DFT results

Crystal, Symmetry, Functional, Bulk elastic modulus [GPa], measured
Ag5 Ti1, P4/mmm, EAM (force field), 104, -
P1 Ta1, P6_3/mmc, DFT-LDA, 168, P1 Ta1 (I41md): bulk modulus 225 GPa (synchrotron XRD in a diamond anvil cell)
Nb1 Sb1 Ti1, Pnma, DFT (PBEsol), 136, -
Au3 Hf5, P4/mmm, PET-OMat-S (machine-learned potential), 129, -
simple cubic Si, -, DFT (PBEsol), 106, "Si (diamond, Fd-3m): bulk modulus 97.88 GPa"
CoCu15, P-6m2, DFT (PBEsol), 169, -
Mn1 Pd9 Ta2, P4/mmm, DFT (PBEsol), 212, -
Ir1 Mo4 Ti5, P4/mmm, MACE-MPA-0 (machine-learned potential), 148, -
Ba3Sc2Cu2O5S2, I4/mmm, MACE-MPA-0 (machine-learned potential), 82, -
Ce2 Co1 N1 Ni1, P4/mmm, DFT (PBEsol), 125, -
α-CsPbBr3, -, r2SCAN meta-GGA, 21, "CsPbBr3 (orthorhombic perovskite, Pnma): bulk modulus 17.5 GPa (300 K, high-pressure synchrotron powder XRD)"
Au1 Cr2 Se4, Fd-3m, DFT (PBEsol), 87, -